Simulation summary

## Ag₂HgGeSe₃S in Cm, #8
HSE06 hybrid DFT results
theoretical band gap: 0.83 eV

## In2Cr3O8 in C2/m
HSE06 hybrid DFT results
theoretical band gap: 0.67 eV

## PrIrAl6 in P4/mmm
r2SCAN meta-GGA results
remark: 4f levels left out
theoretical band gap: 0.00 eV

## Zr₃CoN in Cmcm, #63
HSE06 hybrid DFT results
theoretical band gap: 0.00 eV

## AlTi₂O₅ in Cmcm, #63
r²SCANh results
theoretical band gap: 0.95 eV

## TiV₂C in Cmcm, #63
r2SCAN meta-GGA results
theoretical band gap: 0.00 eV

## CsC₂N₅ in C2/c, #15
HSE06 hybrid DFT results
theoretical band gap: 5.59 eV

## YZnAsO in P4/nmm, #129
HSE06+D3 results
theoretical band gap: 1.84 eV
experiment: band gap = 1.9 eV (optical)